First-principles data

| compound | theory | volume [Å³/atom] | lab value |
|---|---|---|---|
| L12 Pd<sub>3</sub>Pb | HSE06 | 16.9 | volume 16.16 Å³/atom (diffraction) |